Calculated properties

## RbLiGeF6 (P312)
HSE06 results
computed E_g: 8.7 eV

## SbAlO3 (R3m)
rSCAN results
CBM effective mass: 0.41 m_0

## Pb2HfZrO6 (Fm-3m)
PBEsol results
computed E_g: 2.4 eV

## Ag2CuIn (P3m1)
r2SCAN results
unit cell dimension a: 2.981 Å
lattice parameter c: 9.077 Å
D_calc: 9.369 g/cm3
mean NN distance: 2.764 Å
minimum first-shell coordination distance d_min of In: 2.778 Å
longest In–X distance (X = first-shell neighbor): 3.031 Å

## Cs2NbBr6 (C2/m)
r2SCAN results
heat of formation: -1.7 eV atom⁻¹

## Mn4CuAl5 (P4/mmm)
PET-OMat-S (machine-learned potential) results
Voigt–Reuss–Hill shear modulus: 77.97 GPa
polycrystalline Young's modulus (Hill): 196.6 GPa
elastic stiffness coefficient c11: 275.5 GPa
elastic stiffness coefficient c12: 53.89 GPa
elastic stiffness coefficient c13: 106.6 GPa
elastic stiffness coefficient c33: 163.2 GPa

## laitakarite (Bi4Se3), +1.2% uniaxial strain along [0001]
GFN1-xTB (tight binding) results
cell volume per atom: 28 A^3/atom
measured: unstrained Bi4Se3 (R-3m): volume = 30.08 Å³/atom (diffraction)

## LiLu2OsO6 (P21/c), on the lattice of LiLa2OsO6
PBEsol results
largest local spin magnetic moment μ_spin: 2.026 μB

## copper molybdate-III, +2% biaxial strain in the (001) plane, other dimensions held
MACE-MPA-0 (machine-learned potential) results
strain energy: 6.506 meV atom⁻¹
mean in-plane stress σ_∥ (positive = tensile): 4.190 GPa

## 4H-germanium, +3% shear strain between [0001] and [11-20]
MACE-MPA-0 (machine-learned potential) results
minimum optical phonon frequency ω_min at the Γ point (imaginary modes negative): 57.17 cm-1

## scheelite-type barium tungstate (I41/a), -2.25% biaxial strain in the (001) plane
LDA results
computed E_g^dir: 4.680 eV

## PNO2F6 (C2/m), at 1 GPa
HSE06+D3 results
computed E_g: 5.8 eV

## Hg3Zn5S7Se (P3m1)
PBEsol results
cell volume per atom: 22 A^3/atom

## SiH3Br (Cmc21)
MACE-MPA-0+D3(BJ) (machine-learned potential) results
minimum optical phonon frequency ω_min at the Γ point (imaginary modes negative): 58.53 cm-1

## Ba2ZnO3 (Immm), +1% uniaxial strain along [100]
rigid-ion Morse (force field) results
cell volume per atom: 18 A^3/atom
measured: unstrained Ba2ZnO3 (C2/c): volume = 17.36 Å³/atom (diffraction)

## ScTiN2 (P4/mmm), on the lattice of ScZrN2
PBEsol+DMFT results
maximum long-time d-shell magnetic moment in the paramagnetic phase: 0.131 μB
maximum equal-time d-shell moment: 1.405 μB
effective mass enhancement: 1.224

## alpha-AgGaO2 (R-3m), +0.75% biaxial strain in the (0001) plane
r2SCAN results
remark: doubtful
hole conductivity effective mass (directional harmonic mean): 0.730 m_0

## HfSnS2Te2 (Imma)
rev-vdW-DF2 results
heat of formation: -0.8 eV atom⁻¹

## H-type lanthanum disilicate, -0.75% uniaxial strain along [010]
DD-RSH-CAM results
computed E_g: 8.6 eV

## AlB4N5 (I-4m2), -0.5% biaxial strain in the (100) plane
HSE06 results
cell volume per atom: 7 A^3/atom

## 3R-gallium selenide, +0.5% uniaxial strain along [11-20]
HSE06+D3 results
computed E_g: 1.9 eV
measured: unstrained GaSe (R3m): band gap = 2.01 eV (295 K, photoluminescence peak)

## Ca2GeP2 (Cmc21)
PET-OMat-S (machine-learned potential) results
minimum optical phonon frequency ω_min at the Γ point (imaginary modes negative): 64.19 cm-1

## Li2Co2TeO6 (C2/m)
PBE+U results
cell volume per atom: 11 A^3/atom

## Li6AsBi (P-6m2)
WC results
heat of formation: -0.6 eV atom⁻¹

## ordered CdS0.75Se0.25 (Pmm2)
vdW-DF-C09 results
N(E) within ~0.2 eV of E_F: 0.029 states/eV per atom

## La3RhTe2 (I4/mmm)
r2SCAN results
cell volume per atom: 32 A^3/atom

## C4H6Se2 (P21/c)
rVV10 results
computed E_g^dir: 1.055 eV

## Sr2CoGa2O6 (C2/m)
PBEsol results
largest local spin magnetic moment μ_spin: 2.526 μB

## C4H9N (P21/c)
r2SCAN+D3(BJ) results
CBM effective mass: 1.24 m_0

## PbCdSe2 (P3m1), at 4 GPa
TM results
computed E_g^dir: 1.218 eV

## MoRh2 (I4/mmm)
PBEsol results
minimum optical phonon frequency ω_min at the Γ point (imaginary modes negative): 140.5 cm-1

## CsCuC2 (P42/mmc)
HSE06 results
heat of formation: 0.2 eV atom⁻¹